{"formula": "GaB5N3As3", "sg": "P-6m2, #187", "xc": "GFN1-xTB (tight binding)", "remark": "doubtful: it relaxed to a cell whose proportions differ from the given one's by over 8%", "average volume per atom [Å^3/atom]": 12.8}
{"formula": "high quartz (silica)", "experiment": "volume 13.23 Å³/atom (diffraction)", "xc": "Vashishta (force field)", "average volume per atom [Å^3/atom]": 13.3}